First-principles data

According to r²SCAN+U, HfVF6 in R-3 has a calculated lowest direct bandgap of 3.28 eV.

At the r²SCANh level, cubic Ra2BaWO6 in Fm-3m shows a calculated bandgap of 3.94 eV.

At the r²SCAN+U level, tetragonal Sr3CrO5 in P4/mmm shows a net spin moment of 0.00 Bohr magnetons per atom.

At the r²SCAN+U level, rhombohedral Mn3GeO6 in R3 shows a density ρ of 5.33 g/cm³ and a decomposition energy ΔEd (compound minus competing phases) of 25 meV per atom.

According to DFT-r2SCAN, monoclinic Na6Mn5Te8 in C2 (remark: the magnetic order is undecided) has a highest magnetic moment on any atom of 4.34 μ_B, a magnetization of 0.10 T and a FM stabilisation energy against the most favourable competing order of -211.5 meV per magnetic atom.

At the DD-r²SCANH with spin-orbit coupling level, tetragonal ZnAl2S4 in I-4 shows a smallest vertical gap relative to the band gap Eg, both from DD-r2SCANH of 0.03 eV.

At the DFT-r2SCAN level, tetragonal YPt5Al2 in I4/mmm shows a calculated bandgap of 0.00 eV.

At the r²SCAN+rVV10 level, monoclinic CsBi2CdO6 in P2 (spin polarization neglected) shows a volume of 20.7 Å^3/atom.

According to DFT-PBEsol, orthorhombic Ti3O in Fddd has a volume of 13.2 Å^3/atom. As measured, Ti3O (P-31c) has a volume of 13.72 Å³/atom (diffraction).

According to DFT-r2SCAN, hexagonal Zr5Sb3P in P6_3/mcm has a density ρ of 7.49 g/cm³, a decomposition energy ΔEd (compound minus competing phases) of 19 meV per atom, an energy of cohesion of 5.40 eV per atom and an electronic DOS g(EF) of 0.66 per eV per atom.

According to DFT-PBE, orthorhombic EuRuAl2 in Cmcm has a density ρ of 6.28 g/cm³, a decomposition energy ΔEd (compound minus competing phases) of 76 meV per atom, an energy of cohesion of 4.33 eV per atom and an electronic DOS g(EF) of 0.91 per eV per atom.

According to DFT-r2SCAN, hexagonal HfCuGa in P6_3/mmc has a calculated bandgap of 0.00 eV.

At the r²SCAN+rVV10 level, orthorhombic MnSbO4 in Cmmm shows a net spin moment of 0.00 Bohr magnetons per atom.

According to DFT-PBE, hexagonal Mn3Co3BeB2 in P-6 has a net spin moment of 1.21 Bohr magnetons per atom.

According to r²SCAN+U, Cu2Mn5O12 in P-1 has a net spin moment of 0.26 Bohr magnetons per atom.

According to DFT-PBE, tetragonal LaAsTe in I4/mmm has a heat of formation of -1.23 eV per atom.

At the PBE+D3 level, triclinic (H2SO4)2(N3S4)(HSO4) in P1 shows a calculated lowest direct bandgap of 2.55 eV.

At the r²SCANh level, orthorhombic LiAlS2 in Pmc2_1 shows a calculated lowest direct bandgap of 4.54 eV, a density ρ of 2.07 g/cm³ and a decomposition energy ΔEd (compound minus competing phases) of 12 meV per atom.

At the r²SCAN+rVV10 level, trigonal Sr2N in P-3m1 shows a heat of formation of -0.72 eV per atom.

At the DFT-r2SCAN level, TmMn4Ge2 in R-3m (remark: 4f moments left out) shows a net spin moment of 0.00 Bohr magnetons per atom.

At the r²SCANh level, rhombohedral LaGaO3 in R-3c shows a heat of formation of -3.00 eV per atom.

According to DFT-r2SCAN, cubic HgZnMoO4 in F-43m has a heat of formation of -1.65 eV per atom.

At the DFT-PBEsol level, hexagonal HfRhGe in P-62m shows a heat of formation of -0.92 eV per atom.

According to r²SCAN+U, triclinic AlCrO3(AsO4) in P1 has a volume of 12.1 Å^3/atom.